Calculated properties

HLE17 predicts that CuAlSeTe (space group I212121) has a computed max. energy gap near EF of 1.711 eV and a computed energy gap between occupied and unoccupied states of 1.711 eV. r2SCAN+D3(BJ) gives monoclinic PdNb₂Se₃S₃ (space group Cm) a density of states N(E) averaged over approximately EF ± 0.4 eV of 0.165 states/eV per atom and a ΔH_mix relative to PdNb₂S₆ (C2/m) and PdNb₂Se₆ (C2/m) of -1.921 meV per atom. Measurements on NiSi (Pnma) find a volume of 12.10 Å³/atom (diffraction). PBEsol gives orthorhombic NiSi (space group Pmmn) an average volume per atom of 11.3 Å^3/atom. r2SCAN gives tetragonal YPt₃As (100) (space group I4mm) (6.0 Å film) a mean distance to the closest neighbouring atom of 2.511 angstrom, a film thickness measured between the outermost atomic centers of 6.064 angstrom and a closest atom–atom distance of 2.330 angstrom.